crystal; space group; system; functional; remark; result; measured
tetragonal Al2Co4MoTa; P4/mmm; +1.5% equibiaxial strain in (001); PBEsol; -; "density of states N(E) averaged over approximately EF ± 0.2 eV 0.772 states/eV per atom; spin polarization P close to the Fermi level -20.65 %; max. atomic spin moment ms 1.005 μB; ΔE vs. the undeformed cell 4.505 meV atom⁻¹; avg. in-plane stress (+ = tension) 3.904 GPa"; -
monoclinic OsKRbO2F4; Cm; 8 GPa; SevenNet-l3i5 (machine-learned potential); -; average volume per atom 13.6 Å³/atom; -
hexagonal LaSeF (lanthanum fluoride selenide); P63/mmc; +2% equibiaxial strain in (0001); r²SCAN+D3(BJ); -; average volume per atom 21.5 Å³/atom; -
monoclinic C10Br8N2; P21/c; 2 GPa; optPBE-vdW; doubtful; hole eff. mass (directional harmonic avg.) 2.796 mₑ; -
rhombohedral TaZr3Se8; R-3m; -; r²SCAN+rVV10; -; average volume per atom 25.2 Å³/atom; -
rhombohedral CrBiF6; R-3; -; r2SCAN; doubtful: it relaxed to a cell whose proportions differ from the given one's by over 8%; max. atomic spin moment ms 2.849 μB; -
tetragonal NiFeYBaO5; P4mm; -; r2SCAN; -; "D_calc 6.123 g/cm³; average nearest-neighbor distance 2.093 Å; lattice constant a 3.897 Å; cell length c 7.514 Å; avg. NN distance at the Fe site (5 neighbors) 1.975 Å"; -
cubic NaTaO3; Pm-3m; -; HSE06; -; average volume per atom 12.2 Å³/atom; volume 12.15 Å³/atom (diffraction)